Computed values

## MgGa2SiN4 [I-42m, #121], at 3 gigapascals
r2SCAN+D3(BJ) results
cell volume per atom: 11 Å3/atom

## PdAl2Se4 [I-42m, #121]
r²SCAN results
cell volume per atom: 24 Å3/atom

## ZrNb2Si2C5 [P3m1, #156]
HSEsol results
cell volume per atom: 13 Å3/atom

## Nb2Ta2CN3 [P3m1]
PET-MAD-S 1.6 (machine-learned potential) results
cell volume per atom: 11 Å3/atom

## YPd5Te [P4/mmm, #123]
GGA-PBEsol results
cell volume per atom: 18 Å3/atom

## Zr3TiS8 [R-3m, #166], at 2 gigapascals
PET-OMAD-S+D3(BJ) (machine-learned potential) results
cell volume per atom: 19 Å3/atom

## RhB [I4/mmm, #139]
HISS+SOC results
cell volume per atom: 11 Å3/atom

## Lu2C [P-3m1]
PET-OMat-S (machine-learned potential) results
cell volume per atom: 21 Å3/atom

## 2H-WSe2, (0001) biaxial strain, ε = +2.25%
PET-OMat-S+D3(BJ) (machine-learned potential) results
cell volume per atom: 21 Å3/atom
lab value: unstrained WSe2 (P63/mmc): volume = 20.26 Å³/atom (diffraction)

## Cd4HgS4Te [Imm2], +1% biaxial strain in the (001) plane
r²SCAN results
cell volume per atom: 27 Å3/atom

## TaWV2S8 [Pmm2, #25], (010) biaxial strain, ε = +2.4%
r2SCAN+D3(BJ) results
cell volume per atom: 19 Å3/atom

## CuAsTe [Pnma, #62]
HSE results
cell volume per atom: 25 Å3/atom

## CaIn4BiSb [Cm, #8]
DFT-LDA results
cell volume per atom: 26 Å3/atom

## NiIn [P63/mmc, #194]
SevenNet-l3i5 (machine-learned potential) results
cell volume per atom: 18 Å3/atom

## ZnHg3Te4 [R3m, #160]
optPBE-vdW results
cell volume per atom: 36 Å3/atom

## KRbH2F4 [I422, #97], at 4 gigapascals
DFT-LDA results
cell volume per atom: 12 Å3/atom

## Hf8In [I4/mmm, #139]
GGA-PBEsol results
cell volume per atom: 21 Å3/atom

## HfSi5C6 [R3], -1.5% biaxial strain in the (0001) plane
GGA-PBEsol results
cell volume per atom: 11 Å3/atom

## CsTaN2 [I-42d, #122]
LAK results
cell volume per atom: 22 Å3/atom

## Zr3Ge3Ta2C2 [Fmmm, #69]
HISS results
cell volume per atom: 16 Å3/atom

## ZrTiBSe [P-6m2, #187]
LAK results
cell volume per atom: 16 Å3/atom

## Na2TlPS4 [I-42m, #121]
PET-OMat-S (machine-learned potential) results
cell volume per atom: 26 Å3/atom

## Al3InNPAs2 [Amm2]
GGA-PBEsol results
cell volume per atom: 20 Å3/atom

## TiO2-B, uniaxial strain ε = +1% along [001]
PET-OMAD-S (machine-learned potential) results
cell volume per atom: 12 Å3/atom
lab value: unstrained TiO2 (P42/mnm): volume = 10.41 Å³/atom (diffraction)

## θ-Al2O3, at 6 gigapascals
PET-OMAD-S (machine-learned potential) results
cell volume per atom: 9 Å3/atom
lab value: Al2O3 (C2/m) at ambient pressure: volume = 9.37 Å³/atom (diffraction)

## Al3NPAs [P3m1, #156], (11-20) biaxial strain, ε = +1%
HSE results
cell volume per atom: 18 Å3/atom

## Sc2SeS [R-3m, #166]
MS-PBEl results
cell volume per atom: 19 Å3/atom

## Cu3In2Ge [P6/mmm, #191]
r²SCAN results
cell volume per atom: 18 Å3/atom

## GeSi5C6 [R3, #146]
MS1 results
cell volume per atom: 11 Å3/atom

## ZrAuCu4 [F-43m, #216], (111) biaxial strain, ε = -0.8%
EAM (force field) results
cell volume per atom: 14 Å3/atom

## A15 Mo3Al [Pm-3n, #223]
TM results
cell volume per atom: 15 Å3/atom

## Si4C3Ge [P-43m, #215], (001) biaxial strain, ε = +1.5%
DFT-LDA results
cell volume per atom: 12 Å3/atom